Calculated properties

According to r2SCAN, TcRuB4 (Pmmn, #59) (spin-orbit: if heavy) has an electrical resistivity due to phonon scattering at 300 K in the direction of highest conductivity (r²SCAN plus any spin-orbit coupling correction) of 6.14 μΩ-cm, a maximum-to-minimum directional resistivity ratio from r2SCAN with any spin-orbit coupling correction of 3.03, a phonon-limited electrical resistivity at 77 K from the Ziman formula of 0.71 μΩ-cm, a temperature coefficient of the phonon-limited resistivity at 300 K (r2SCAN, with any spin-orbit correction) of 0.457 % per K, a τ_Drude (300 K, r2SCAN, SOC-corrected where applicable) of 21.1 fs and an ωp (r2SCAN + SOC correction, if any) of 4.62 eV.

At the r2SCAN level, Zn15In2P12 (F222, #22) shows a volume per atom of 19 Å³/atom.

According to r2SCAN+rVV10, Hg (P6/mmm) has a formation energy of 0.0 eV atom⁻¹.

At the r2SCAN+U with independent particles and r2SCAN+U's gap, where absorption reaches 1 per μm level, CaMnO3 (R-3, #148) (remark: by direct transitions alone, 0.04 eV above the indirect gap) shows an optical absorption edge taken at α = 1 μm⁻¹ of 2.76 eV.

At the r2SCAN+U level, the LiNiPO4(010) surface (Cmcm, #63) shows a surface energy σ of 0.9 J m-2.

According to r2SCAN, 2H delafossite CuAlO2 has a bulk elastic modulus of 188 GPa. Experiment gives CuAlO2 (R-3m) a bulk modulus of 200 GPa (high-pressure X-ray diffraction).

According to r2SCAN, Hf3SiN (Cmcm, #63) has a shear modulus G of 111 GPa and a Young's modulus of 277 GPa.

According to anisotropic Eliashberg theory in r2SCAN, Rb3Ag (C2/m, #12) (spin-orbit: if heavy) has an anisotropic Eliashberg Tc with the r2SCAN functional (incl. SOC correction, if any) of 0.0 K.